DFT results

At the PBE level, SnGeSi2O8 in C2, monoclinic (biaxially strained by +2.4% in the (100) plane) shows an average volume per atom of 16.9 A^3/atom.
According to PBE0@PBE, SnSi7C8 in Cm, monoclinic has a computed direct band gap of 3.249 eV.
According to LDA, GaIn2AlO6 in R3, rhombohedral has an electron effective mass m* of 0.24 m0.
At the r2SCAN level, Zn3Pb3S5Te in P3m1, trigonal shows an average volume per atom of 28.0 A^3/atom.
According to SCAN, In5P4As in Cm, monoclinic (remark: doubtful: it includes the strain energy of another functional's geometry) has a ΔE_f of -0.35 eV atom⁻¹.
At the r2SCAN level, NbAs in I41md, tetragonal (in the unit cell of NbP) shows a C44 of 100.4 GPa, a ν_VRH of 0.308, a longitudinal sound velocity v_l (polycrystalline) of 6.832 km/s, an aggregate shear-wave velocity V_S of 3.597 km/s and an elastic Debye temperature θ_D of 475.8 K. Experimentally, unstrained NbAs (Weyl semimetal phase, I41md) has a Debye temperature of 450 K (single crystal, calorimetric, thermal relaxation calorimetry).
According to PW91, Ta5HfN6 in P-6m2, hexagonal (remark: doubtful: it includes the strain energy of another functional's geometry) has a ΔE_f of -1.20 eV atom⁻¹.
According to LDA, InB2P3 in Fmm2 has a density of states N(E) averaged over approximately E_F ± 0.2 eV of 0.079 states/eV per atom.
At the LDA level, VTa2N3 in P-6, hexagonal shows an average volume per atom of 10.3 A^3/atom.
According to PBEsol, Al8Pt3Ti in C222, orthorhombic has a lattice parameter along the a axis of 5.268 Å, a unit-cell parameter b of 8.752 Å, a length of lattice vector c of 8.577 Å, a theoretical density of 7.129 g/cm3 and a mean nearest-neighbour (NN) spacing of 2.619 Å.
According to PET-OMat-S (machine-learned potential), Mg2TiGeO6 in R3 (at 15 GPa) has an average volume per atom of 9.5 A^3/atom.
At the PBE+U level, VGaO4 in P3121, trigonal shows a lattice parameter along the a axis of 5.453 Å and a length of lattice vector c of 12.01 Å.
At the r2SCAN level, ThTi2O6 in C2/m (+1% uniaxial strain along [001]) (remark: without LO-TO splitting) shows a highest Γ-point phonon frequency of 753 1/cm. Experimentally, unstrained ThTi2O6 (brannerite (monoclinic), C2/m) has a highest zone-centre phonon of 765 cm⁻¹ (ceramic, Raman spectroscopy).
At the PBE level, Ag2SrSi2 in I4/mmm, tetragonal (under 2 GPa) shows a lattice parameter along the a axis of 4.374 Å, a length of lattice vector c of 10.45 Å, a theoretical density of 5.971 g/cm3, a mean nearest-neighbour (NN) spacing of 2.641 Å, a smallest first-neighbour distance of silver of 2.624 Å and a maximum first-shell bond length around silver of 2.624 Å. Experimentally, Ag2SrSi2 (ThCr2Si2 type, I4/mmm) at ambient pressure has a density of 5.94 g/cm³ (X-ray density, X-ray diffraction). Experimentally, Ag2SrSi2 (I4/mmm) at ambient pressure has a = 4.38, c = 10.48 Å (diffraction).
According to PBE, Au3InO2 in Pmma, orthorhombic (remark: doubtful: the average over energy may be far from the value at the Fermi level itself, and can even change the other way) has a density of states N(E) averaged over approximately E_F ± 0.4 eV of 0.183 states/eV per atom.
According to PBEsol, Zr3Pb2CaO9 in Amm2, orthorhombic (ε_[010] = -2%, uniaxial) has a maximum first-shell bond length around lead of 2.344 Å and a mean lateral strain ε_lat of 0.715 %.
At the PBEsol level, Ni3Co4Fe7 in P4/mmm, tetragonal (under 16 GPa) shows a lattice parameter along the a axis of 2.797 Å, a length of lattice vector c of 18.44 Å, a theoretical density of 9.241 g/cm3, a mean nearest-neighbour (NN) spacing of 2.373 Å, a smallest first-neighbour distance of iron of 2.369 Å and a maximum first-shell bond length around iron of 2.797 Å.
At the PW91 level, GeHf2O6 in C222, orthorhombic (biaxially strained by -1% in the (100) plane) (remark: doubtful) shows a m_h* (harmonic average over directions) of 2.774 m0.
At the PBE level, Sn2CdO5 in Cmcm, orthorhombic shows an average volume per atom of 14.7 A^3/atom.
At the rev-vdW-DF2 level, Ge6SnSe7 in I4/mmm, tetragonal (remark: doubtful: it includes the strain energy of another functional's geometry) shows a ΔE_f of -0.31 eV atom⁻¹.
At the PBEsol level, Pb2ZnNi in P-3m1, trigonal (remark: doubtful) shows a Fermi velocity averaged over the Fermi surface of 8.872 10⁵ m/s.
At the PBE level, FeLiPO4 in R-3, rhombohedral (biaxially strained by +4.5% in the (0001) plane) (remark: not the ground state) shows an average volume per atom of 12.5 A^3/atom. Measurements on unstrained FeLiPO4 (Pnma) find a volume of 10.39 Å³/atom (293 K, diffraction).
According to PBEsol, AlIn3Sb4 in Cm, monoclinic (biaxially strained by +2% in the (010) plane) has an energy relative to the unstrained structure of 6.707 meV atom⁻¹ and an average in-plane normal stress (+ tensile, − compressive) of 1.641 GPa.
According to r2SCAN, ZrV3O8 in P-4m2 has a computed band gap E_g of 0.00 eV.
At the rev-vdW-DF2 level, Ti4SSe6Te in P3m1 shows a ΔE_f of -1.15 eV atom⁻¹.
According to MACE-MPA-0 (machine-learned potential), WSiC2 in P63mc, hexagonal (in the unit cell of TiSiC2) (remark: without LO-TO splitting) has a highest Γ-point phonon frequency of 620 1/cm.
At the rigid-ion Morse (force field) level, BaSrTiSnO6 in Pmmm (at 7.5 GPa) (remark: without LO-TO splitting) shows a highest Γ-point phonon frequency of 808 1/cm.
At the r2SCAN level, GeHfO4 in P63mc, hexagonal shows an electron effective mass m* of 0.69 m0.
At the PET-OMat-S (machine-learned potential) level, AlGa6Sb7 in R3m, rhombohedral (ε_[0001] = +2.4%, uniaxial) shows an average volume per atom of 30.5 A^3/atom.
At the PBE+D3(BJ) level, NbS2Cl2 in C2/m, monoclinic (uniaxial [001] strain of -3.6%, laterally clamped) shows a computed band gap E_g of 1.28 eV. Measurements on unstrained NbS2Cl2 (C2/m) find a band gap of 1.89 eV (single crystal, 298 K, indirect, optical absorption).
At the GFN1-xTB (tight binding) level, zinc-blende AlP (biaxially strained by -3% in the (110) plane) shows an average volume per atom of 20.7 A^3/atom.
According to MACE-MPA-0 (machine-learned potential), Fe3PtPd4Ni4 in Pmm2 has a ΔE_f of -0.09 eV atom⁻¹.